At the DFT (r2SCAN) level, ordered GeSe₀.₈Te₀.₂ (#12) (under an applied pressure of 0.5 GPa) shows a lattice constant a of 13.29 Å, a lattice constant b of 4.016 Å, a lattice constant c of 9.843 Å, a density of 5.852 g/cm³, a mean distance to the nearest neighbour of 2.763 Å and a change in volume of -0.975 %.
According to DFT-PBEsol, Cd₂ZnN₂ (#139) has a lattice constant a of 3.377 Å, a lattice constant c of 12.69 Å, a density of 7.303 g/cm³ and a mean distance to the nearest neighbour of 2.064 Å.
At the DFT-PBE level, tetragonal CsO₂ (under an applied pressure of 1 GPa) shows a lattice constant a of 4.384 Å, a lattice constant c of 7.249 Å, a density of 3.930 g/cm³, a mean distance to the nearest neighbour of 1.883 Å, a shortest distance from Cs to its first shell of neighbours of 2.949 Å and a longest distance from Cs to its first shell of neighbours of 3.173 Å. Measurements on CsO2 (CaC2 type, I4/mmm) at ambient pressure find a = 6.29 Å (larger face-centred tetragonal cell). Measurements on CsO2 (tetragonal, I4/mmm) at ambient pressure find a density of 3.77 g/cm³ (298 K).
According to DFT (r2SCAN), berthierite (FeSb₂S₄) (uniaxial strain ∥ [100]: -1.6%) (remark: doubtful) has a lattice constant a of 11.13 Å, a lattice constant b of 3.656 Å, a lattice constant c of 13.93 Å, a density of 5.009 g/cm³, a mean distance to the nearest neighbour of 2.363 Å and a shortest distance from S to its first shell of neighbours of 2.247 Å. Experimentally, FeSb2S4 (Pnma) has a = 11.423, b = 3.765, c = 14.174 Å (diffraction, on the paper's own axes). Experimentally, unstrained FeSb2S4 (berthierite, Pnma) has a density of 4.64 g/cm³.
At the PBE+D3(BJ) level, CdPTe₃ (#12) (under biaxial strain of +3.6% in the (001) plane) shows a lattice constant a of 7.217 Å, a lattice constant b of 12.50 Å, a lattice constant c of 7.333 Å, a density of 5.584 g/cm³, a mean distance to the nearest neighbour of 2.541 Å and a shortest distance from Cd to its first shell of neighbours of 3.032 Å.
At the DFT-PBEsol level, ordered W₀.₇₅Mo₀.₂₅O₃ (#25) (under biaxial strain of -0.8% in the (001) plane) shows a lattice constant a of 5.258 Å, a lattice constant b of 10.52 Å, a lattice constant c of 3.990 Å, a density of 6.315 g/cm³, a mean distance to the nearest neighbour of 1.810 Å and a shortest distance from W to its first shell of neighbours of 1.746 Å.
At the PBE+U level, Na2NiSiO4 (Pc) shows a lattice constant a of 5.299 Å, a lattice constant b of 5.689 Å, a lattice constant c of 8.694 Å and a β of the conventional cell of 127.4 °.
At the DFT-PBE level, SrTiO3 (Amm2) shows a lattice constant a of 3.930 Å, a lattice constant b of 5.592 Å, a lattice constant c of 5.612 Å, a density of 4.941 g/cm³, a mean distance to the nearest neighbour of 2.062 Å and a shortest distance from Sr to its first shell of neighbours of 2.684 Å. Experiment gives SrTiO3 (Pm-3m) a density of 5110 kg/m³, or 5.11 g/cm³ (298 K).
According to DFT-PBEsol, a sheet of VSnSe4 has a lattice constant a of 3.479 Å, a lattice constant b of 6.566 Å, a mean distance to the nearest neighbour of 2.525 Å and a height between the outermost atoms of 3.121 Å.
At the DFT-PBEsol level, CrN (#139) (under biaxial strain of -3% in the (001) plane) shows a lattice constant a of 2.798 Å, a lattice constant c of 4.101 Å, a density of 6.830 g/cm³, a mean distance to the nearest neighbour of 1.978 Å, a shortest distance from Cr to its first shell of neighbours of 1.978 Å and a longest distance from Cr to its first shell of neighbours of 2.051 Å. As measured, unstrained CrN (fcc, Fm-3m) has a density of 6.12 g/cm³.
According to DFT-PBEsol, GaAl2PAs2 (P3m1) (at 1 GPa) has a lattice constant a of 3.947 Å, a lattice constant c of 9.657 Å, a density of 3.881 g/cm³, a mean distance to the nearest neighbour of 2.401 Å, a shortest distance from Ga to its first shell of neighbours of 2.427 Å and a longest distance from Ga to its first shell of neighbours of 2.437 Å.
According to DFT-PBE, a sheet of HfTiSe2Te2 (+1.2% uniaxial strain in its plane, at right angles to a shortest lattice vector) has a lattice constant a of 3.707 Å, a lattice constant b of 6.630 Å, a mean distance to the nearest neighbour of 2.683 Å, a height between the outermost atoms of 3.624 Å, a shortest distance from Ti to its first shell of neighbours of 2.609 Å and a longest distance from Ti to its first shell of neighbours of 2.799 Å.
At the PBE+U level, Na₂LuCoF₇ (#74) shows a lattice constant a of 7.578 Å, a lattice constant b of 10.84 Å and a lattice constant c of 7.759 Å.
At the DFT (r2SCAN) level, CuPt-ordered Ga₀.₅Al₀.₅As shows a lattice constant a of 4.012 Å, a lattice constant c of 19.65 Å, a density of 4.485 g/cm³, a mean distance to the nearest neighbour of 2.455 Å, a shortest distance from Ga to its first shell of neighbours of 2.457 Å and a longest distance from Ga to its first shell of neighbours of 2.459 Å.
At the rev-vdW-DF2 level, Al₂NP (#187) shows a lattice constant a of 3.659 Å, a lattice constant c of 5.731 Å, a density of 2.472 g/cm³ and a mean distance to the nearest neighbour of 2.113 Å.
According to PBE+D3(BJ), B4N3P (P-6m2) has a lattice constant a of 2.724 Å, a lattice constant c of 13.23 Å, a density of 2.272 g/cm³ and a mean distance to the nearest neighbour of 1.572 Å.